Calculated properties

With PBE+D3(BJ), we obtain for ZnK2SiSe4 in I-4, #82 a calculated E_gap of 2.16 eV.
With DFT (PBE), we obtain for Sr2TlAsI2 in P-6m2 (+2.25% biaxial strain in the (0001) plane, other dimensions held) an E_strained − E_unstrained of 6.068 meV/atom and a mean in-plane stress σ_∥ (positive = tensile) of 1.121 GPa.
Calculations on Sn in Ia-3 (-2% uniaxial strain along [001]) with PET-MAD-S 1.6 (machine-learned potential) yield an average volume per atom of 31.9 Å³ per atom. Measurements on unstrained Sn (I41/amd) find a volume of 27.06 Å³/atom (298 K, diffraction).
Calculations on W2CdMgO6 in R3, #146 with PET-MAD-S 1.6 (machine-learned potential) (remark: without LO-TO splitting) yield a highest-frequency Γ mode without LO–TO splitting of 739 cm-1.
With DFT (PBEsol), we obtain for wurtzite MgS in P6_3mc, #186 (remark: without LO-TO splitting) a highest-frequency Γ mode without LO–TO splitting of 339 cm-1. When MgS (Fm-3m) is measured, the highest zone-centre phonon is 240 cm⁻¹ (infrared spectroscopy).
With GFN1-xTB (tight binding), we obtain for SnGe3 in P-3m1, #164 (+1.6% (0001) biaxial strain, out-of-plane dimension fixed) an E_strained − E_unstrained of 5.779 meV/atom and a mean in-plane stress σ_∥ (positive = tensile) of 2.097 GPa.
Calculations on Sn4S5Te3 in Cm, #8 (biaxial ε_∥ = +3%, (100) plane) with PBE+D3(BJ) yield an average volume per atom of 26.6 Å³ per atom.
With DFT (PBEsol), we obtain for AlBN2 in P3m1 an effective mass of electrons of 0.49 m_0.
Calculations on příbramite (CuSbSe2) (biaxial ε_∥ = -2%, (010) plane) with DFT (PBE) yield an E_strained − E_unstrained of 4.692 meV/atom and a mean in-plane stress σ_∥ (positive = tensile) of -1.519 GPa.
Calculations on NaInO in P4/mmm, #123 with r2SCAN meta-GGA yield a DOS within ~0.2 eV of E_F of 0.193 states/eV per atom and an average v_F of 6.876 10⁵ m/s.
Calculations on VPbCO in P3m1, #156 (in the PbSnCO lattice) with rev-vdW-DF2 yield a density of states at the Fermi energy of 0.617 states/eV per atom and an average v_F of 2.380 10⁵ m/s.
Calculations on Sn2PbSrO6 in Amm2, #38 (+1.5% [010] uniaxial strain) with DFT (PBE) yield an E_strained − E_unstrained of 1.525 meV/atom and an axial stress under uniaxial loading (tensile positive) of 2.509 GPa.
Calculations on calcite-type GaBO3 in R-3c, #167 (biaxial ε_∥ = -2.4%, (0001) plane) with PET-MAD-S 1.6 (machine-learned potential) yield an average volume per atom of 8.3 Å³ per atom. In the lab, unstrained GaBO3 (R-3c) shows a volume of 8.53 Å³/atom (100 K, diffraction).
With DFT (PBE), we obtain for Ni4CaO8 in R-3m, #166 (biaxial ε_∥ = -2.4%, (0001) plane) a maximum local spin moment of 1.197 μB, an E_strained − E_unstrained of 13.36 meV/atom and a mean in-plane stress σ_∥ (positive = tensile) of -6.992 GPa.
With HSE06@PBE, we obtain for ZrHfSr2O6 in P4/mmm, #123 a calculated E_gap of 5.36 eV.
Calculations on Ga7InSe8 in P3m1, #156 with PBE+D3 yield a calculated E_gap of 0.82 eV.
With PET-OMAD-S (machine-learned potential), we obtain for Ge4SiC3 in P3m1 an average volume per atom of 14.3 Å³ per atom.
Calculations on In3PdNi2 in Cmmm, #65 with DFT (PBEsol) yield a DOS within ~0.2 eV of E_F of 0.493 states/eV per atom.
With DFT (PBE), we obtain for VTa3O10 in Amm2, #38 a calculated E_g (direct) of 1.939 eV.
With DFT (PBE), we obtain for GeSiO4 in P21 a hole effective mass m_h* harmonically averaged over directions of 2.774 m_0.
With PBE+D3(BJ), we obtain for W4SSe7 in Pm, #6 (biaxial ε_∥ = +1%, (001) plane) (remark: doubtful) an effective mass of electrons of 0.49 m_0.
With DFT (PBE), we obtain for NbTaNa2O6 in R3, #146 a G_Hill of 58.20 GPa, an aggregate Young's modulus Y (VRH) of 149.4 GPa, a stiffness matrix element C11 of 218.0 GPa, a stiffness matrix element C12 of 71.68 GPa and a stiffness matrix element C13 of 65.43 GPa.
Calculations on Ge3Sn3N8 in P-6 with DFT (PBEsol) yield a calculated E_g (direct) of 0.752 eV.
Calculations on Ga2ScYN4 in R-3m, #166 with DFT-LDA yield a calculated E_gap of 0.59 eV.